DFT results

GeSiC2 [R3m], +0.5% biaxial strain in the (11-20) plane | PBE0@PBE | calculated smallest direct gap 4.274 eV
WMoO₆ [P4/nmm], +1% biaxial strain in the (001) plane | PBE | calculated smallest direct gap 0.175 eV
AlB₂N₃ [Cm], +2.4% biaxial strain in the (001) plane, other dimensions held | MS2 | calculated smallest direct gap 3.678 eV
matlockite PbFCl | MS2 | calculated smallest direct gap 3.684 eV [observed: band gap = 5.2 eV (single crystal, reflection spectroscopy)]
Pb2ZrTiO6 [P4mm] | HSE06 | calculated smallest direct gap 4.175 eV
MgSnS₂, freestanding sheet, +1% uniaxial strain along a shortest lattice vector | HSE06@PBE | calculated smallest direct gap 2.467 eV
NaMg₄LaSb₄ [P2/m], on the lattice of NaMg4LaBi4 | HSE06@PBE | calculated smallest direct gap 0.962 eV
CaMgFeH₆ [F-43m], +0.75% biaxial strain in the (110) plane | HSEsol | calculated smallest direct gap 3.907 eV
La2YCu3O6 [C2/m], on the lattice of YIn2Cu3O6 | LDA | calculated smallest direct gap 2.426 eV
InAlN2 [P3m1], -2% biaxial strain in the (11-20) plane | PBE+D3(BJ) | calculated smallest direct gap 1.094 eV [observed: Al0.5In0.5N (alloy, wurtzite, P63mc): optical gap = 2.56 eV (film, sputtered on sapphire, degenerate n-type 10^20-10^21 cm-3, Burstein-Moss shifted)]
rutile-type silica, at 6 GPa | PBEsol | calculated smallest direct gap 5.681 eV [observed: SiO2 (P42/mnm) at ambient pressure: optical gap = 8.75 eV (single crystal, 290 K, optical absorption threshold)]
SiGeO4 [Cmmm], on the lattice of TiGeO4 | GW (G0W0@PBE) | calculated smallest direct gap 2.651 eV
CuAu-ordered InGaP₂ [P-4m2] | HSE06@PBE | calculated smallest direct gap 1.463 eV [observed: Ga0.5In0.5P (alloy, F-43m): band gap = 1.9 eV (298 K, direct, random alloy (disordered Ga/In))]
ScLuO3 [P3m1], +1.6% biaxial strain in the (0001) plane | HSE06 | calculated smallest direct gap 5.781 eV
cubic strontium titanate [Pm-3m] | GW (G0W0@PBE) | calculated smallest direct gap 3.553 eV [observed: smallest direct gap = 3.75 eV (cubic perovskite, Γ-Γ)]
In₃Al₂As₅ [R3m], +2% biaxial strain in the (0001) plane, other dimensions held | PBEsol (remark: doubtful: the gap is so narrow that the bands may be crossed or inverted) | calculated smallest direct gap 0.060 eV
Hf2ZrTiO8 [P-4m2], +0.8% biaxial strain in the (001) plane | LDA | calculated smallest direct gap 2.398 eV
tetragonal BaTiO3 [P4mm], +3% biaxial strain in the (110) plane, other dimensions held | HSE06 | calculated smallest direct gap 3.653 eV [observed: unstrained BaTiO3 (P4mm): smallest direct gap = 3.05 eV (298 K, optical absorption)]
Ga2AlSb3 [P3m1] | PBE (remark: doubtful: the gap is so narrow that the bands may be crossed or inverted) | calculated smallest direct gap 0.104 eV
tin monoxide [Cmc2₁] | LDA (VWN) | calculated smallest direct gap 1.604 eV [observed: SnO (P4/nmm): smallest direct gap = 2.5 eV]
Ga4PNSb2 [I-4] | HSE06@PBE | calculated smallest direct gap 1.073 eV
In2AlGaP3As [Pmm2], at 3 GPa | GW (G0W0@PBE) | calculated smallest direct gap 1.750 eV
hexagonal lanthanum oxide [P-3m1], -2% uniaxial strain along [0001] | PBE+D3(BJ) | calculated smallest direct gap 3.985 eV [observed: La2O3 (C-form, Ia-3): optical gap = 5.6 eV (film, onset of strong absorption, UV absorption edge)]
InGa₂N₃ [Cm] | PW91 | calculated smallest direct gap 0.510 eV